First-principles data

Within CHGNet 0.3.0 (machine-learned potential), rhombohedral LiMg₂Mn₃O₈ (space group R3m) ((0001) biaxial strain, ε_∥ = -3.6%, ε_⊥ = 0) is found to have an energy relative to the unstrained cell of 21.90 meV/atom and a mean in-plane stress, positive in tension of -10.70 GPa.
orthorhombic Co₂PtNi (space group Cmmm) was studied in DFT (PBEsol), where its density of states within about 0.2 eV of the Fermi level equals 1.110 states/eV per atom, its mean Fermi velocity equals 3.193 10⁵ m/s, its spin polarisation near the Fermi level equals -67.45 % and its largest spin moment on one atom equals 1.691 μB.
rhombohedral Fe₃CdSn (space group R3m) (-1.5% (0001) biaxial strain) was studied in DFT (PBE), where its net magnetic moment equals 1.3 μB per atom.
Within DFT-LDA, trigonal Y₂InN₃ (space group P-3m1) is found to have a mean electron effective mass of 0.40 electron masses.
B20 NiSi (space group P213) (+2% uniaxial strain along [001]) was studied in DFT (PBE), where its volume equals 12 Å³ per atom. As measured, unstrained NiSi (Pnma) has a volume of 12.10 Å³/atom (diffraction).
orthorhombic HfTiSi₄ (space group Amm2) (under uniaxial strain of +2.4% in the [100] direction) was studied in PET-OMat-S (machine-learned potential), where its energy relative to the unstrained cell equals 5.442 meV/atom and its uniaxial stress, positive in tension equals 4.623 GPa.
Within r2SCAN+rVV10, tetragonal SrSnBr₄ (space group P4/nmm) (pressure: 4 GPa) is found to have a volume of 27 Å³ per atom.
SnPbS2 (space group P4/mmm) (+3% shear strain between [110] and [001]) was studied in MACE-MPA-0 (machine-learned potential), where its energy relative to the unstrained cell equals 1.006 meV/atom and its shear stress equals 0.411 GPa.
Within DFT (PBEsol), monoclinic ScGa₃O₆ (space group Cm) is found to have a volume of 11 Å³ per atom.
As2SeTe2 (space group R-3m) was studied in PBE+D3(BJ), where its shear modulus (Hill average) equals 29.52 GPa, its Young's modulus (Hill average) equals 72.44 GPa, its energy relative to the C2/m structure equals -75.30 meV/atom and its Poisson's ratio (Hill average) equals 0.227.
Within PET-MAD-S 1.6 (machine-learned potential), AuCu3-type LaPd₃ ((001) biaxial strain, ε_∥ = -3%, ε_⊥ = 0) is found to have a lowest optical phonon at the zone centre (negative if imaginary) of 103.9 cm⁻¹.
orthorhombic Ba₃In₂O₃Te₃ (space group Imm2) was studied in MACE-MPA-0 (machine-learned potential), where its lowest optical phonon at the zone centre (negative if imaginary) equals -122.5 cm⁻¹.
Cu3PBi (space group Pmm2) was studied in DFT (PBEsol), where its formation energy equals 0.1 eV per atom.
trigonal AuInS₂ (space group P3m1) was studied in DFT (PBEsol) (remark: doubtful), where its mean Fermi velocity equals 3.851 10⁵ m/s.
Within DFT-LDA, monoclinic Li₂CuO₂ (space group C2/c) (ε = -1.5% along [100], all other strain components zero) (remark: doubtful) is found to have a uniaxial stress, positive in tension of -2.436 GPa.
A two-dimensional (2D) nanosheet of Pt₃Se₄Te₂ was studied in DFT (PBEsol), where its lattice constant a equals 3.845 Å, its mean distance to the nearest neighbour equals 2.565 Å, its height between the outermost atoms equals 12.56 Å, its shortest distance from Te to its first shell of neighbours equals 2.609 Å and its longest distance from Te to its first shell of neighbours equals 2.629 Å.